Calculated properties

Crystal  Symmetry  Case  Theory  Result  lab value
YAgSe2  No. 113  -  hybrid DFT (HSE06)  calculated minimum direct band gap 1.83 eV; calculated fundamental gap including spin–orbit effects 1.82 eV  -
Al3NbO4(PO4)2  C2  -  DFT (r2SCAN)  atomic volume 14.1 Å³/atom  -
Sr5Sc12TeSe24  No. 1  -  HSEsol  mass density 4.45 g/cm³  -
Sr2Mg2As2S  No. 166  -  QSGW with the vertex  vertex-corrected QSGW band gap 2.73 eV; vertex-corrected QSGW direct band gap 3.30 eV  -
NaBa4Lu2ScH6O6  No. 104  -  DFT (r2SCAN)  atomic volume 15.7 Å³/atom  -
Bi2O3  I213  no spin  DFT (r2SCAN)  calculated VBM–CBM gap 2.58 eV  Bi2O3 (monoclinic alpha (JCPDS 71-2274), P21/c): band gap = 2.79 eV (powder, UV-vis diffuse reflectance)
KSc24Te27  No. 189  -  r²SCAN+rVV10  mass density 5.28 g/cm³; decomposition energy (negative if stable) 40 meV per atom; cohesive energy 4.63 eV per atom; D(E_F) 0.59 per eV per atom  -
GaAs3O9  P21/c  -  hybrid DFT (HSE06)  calculated minimum direct band gap 4.88 eV; calculated fundamental gap including spin–orbit effects 4.76 eV  -
AlV2O4  No. 11  -  DFT (r2SCAN)  shear modulus 87 GPa; elastic modulus 228 GPa  -
Ba4La2Fe3GaO12F2  No. 99  -  r²SCAN+U  equilibrium crystal shape (ECS) elongation 1; Wulff area fraction of the main facet family 59 %  -
Y4N2Te3  Pnnm  -  DFT (r2SCAN)  magnetic moment per atom 0.00 μB/atom  -
Ca2Ir2Al  No. 71  neutral missing calcium atom, Ca-rich  DFT (r2SCAN)  formation energy 3.14 eV  -
TiBe3  No. 166  (0001)-oriented surface  r²SCAN+rVV10  surface formation energy 2.70 J/m^2  -
indium monobromide  No. 225  -  hybrid DFT (HSE06)  calculated minimum direct band gap 1.95 eV; calculated fundamental gap including spin–orbit effects 1.92 eV; mass density 4.29 g/cm³; decomposition energy (negative if stable) 26 meV per atom  InBr (Cmcm): smallest direct gap = 2.33 eV (2 K, polarised reflection), band gap = 2.13 eV (single crystal, 2 K, wavelength-modulated absorption); InBr (orthorhombic, Cmcm): density = 4.96 g/cm³
Ba3BiO5  No. 5  temperature: 300, doping: 20  r²SCAN with spin-orbit coupling  conductivity effective mass at an electron concentration of 10²⁰ cm⁻³ and 300 K 0.47 m₀; power factor S²σ at optimal electron doping at 300 K for a relaxation time of 10 fs 2.6 μW/(cm K²); peak thermoelectric power factor (PF) for electrons along the most favorable axis at 300 K with a constant relaxation time of 10 fs 4.7 μW/(cm K²); inertial (conductivity) effective mass at 300 K with 10²⁰ holes/cm³ 0.89 m₀; (S²σ)_max for hole doping (CRTA, τ = 10 fs, T = 300 K) 7.3 μW/(cm K²); best-axis power factor S²σ at optimal hole doping at 300 K for a relaxation time of 10 fs 11.2 μW/(cm K²)  -
β-zinc diphosphide  No. 14  without spin polarization  DFT (r2SCAN)  atomic volume 19.6 Å³/atom  ZnP2 (P43212): volume = 19.82 Å³/atom (diffraction)
Ga3AsS3  Pc  carriers: holes  hybrid DFT (HSE06)  smallest principal hole effective mass (HSE06) 0.43 m₀; maximum effective mass of holes over all directions with the HSE06 hybrid functional 7.61 m₀; assured hole density-of-states effective mass (HSE06) 1.23 m₀; HSE06 hole complexity factor 1.8; assured N_v*K* for holes (HSE06) 1.7; min[E_VB1(k) − E_VB2(k)] for the top two valence bands near the VBM (HSE06) 0.12 eV  -
SrSi(BO3)2  No. 72  -  DFT (r2SCAN)  K_0 72 GPa  -
LiNd3CuHf(SO4)4(TeO3)4  No. 1  -  r²SCAN+U  enthalpy of formation -2.13 eV per atom  -
LuCuMg3S5  No. 63  -  hybrid DFT (HSE06)  calculated VBM–CBM gap 2.67 eV  -
dinickel boride  No. 64  (021)-oriented surface, without spin polarization  DFT (r2SCAN)  surface formation energy 2.63 J/m^2  -
PdCl2  Pnnm  (110) surface, slab: large  the study of adsorption in HSE06+D4 (starting from r²SCAN's structures)  E_ads of CO (HSE06+D4) -0.10 eV  -
HgZn3S4  No. 31  -  DFT (r2SCAN)  mass density 5.19 g/cm³; decomposition energy (negative if stable) 16 meV per atom; cohesive energy 2.87 eV per atom  -
NaTi9Ta4NS25  No. 1  (001)-oriented surface, slab: large  DFT (r2SCAN)  adsorption energy E_ads of H at the r2SCAN level -0.19 eV; r2SCAN E_ad(OH) 0.68 eV; ΔE(H*) − ΔE(OH*) computed with r2SCAN -0.87 eV  -